We ran PET-OMAD-S+D3(BJ) (machine-learned potential) on K2NiF4-type Ca2GeO4 in I4/mmm (+1.5% uniaxial strain along [110]) and found that its volume is 11.4 Å³ per atom. In experiments on unstrained Ca2GeO4 (Pnma), the volume is 14.46 Å³/atom (295 K, diffraction).
We ran optPBE-vdW on Lu2Si2Zn in #71 and found that its density of states within about 0.2 eV of the Fermi level is 0.603 states/eV per atom.
When AgGa5In in #123 is calculated with PET-OMat-S (machine-learned potential) (remark: doubtful: it relaxed to a cell whose proportions differ from the given one's by over 8%), the bulk modulus is 40 GPa.
We ran PBEsol on Al6Fe5 in #71 ((010) plane strained biaxially by +1%, remaining dimensions unchanged) and found that its density of states within about 0.4 eV of the Fermi level is 0.890 states/eV per atom, its spin polarisation near the Fermi level is -40.55 %, its largest spin moment on one atom is 1.828 μB and its mean in-plane stress, positive in tension is 3.408 GPa.
When Li3Y3AgCuZn in P-6 is calculated with PBEsol, the energy of formation is -0.13 eV per atom.
We ran MS1 on USb2 in P4/nmm (+1.5% uniaxial strain along [100]) (remark: doubtful: the cells may be in different spin or electronic states, so their differences needn't come from the stated change) and found that its volume is 26.0 Å³ per atom. When unstrained USb2 (P4/nmm) is measured, the volume is 26.59 Å³/atom (diffraction).
When Li10P2Se12Si in #105 (+1% axial strain along [100] at fixed cross-section) is calculated with PBEsol, the energy relative to the unstrained cell is 0.261 meV/atom and the uniaxial stress, positive in tension is 0.384 GPa.
We ran LDA on Ti17O47 in P2/m (remark: doubtful: it includes the strain energy of another functional's geometry) and found that its energy of formation is -2.21 eV per atom.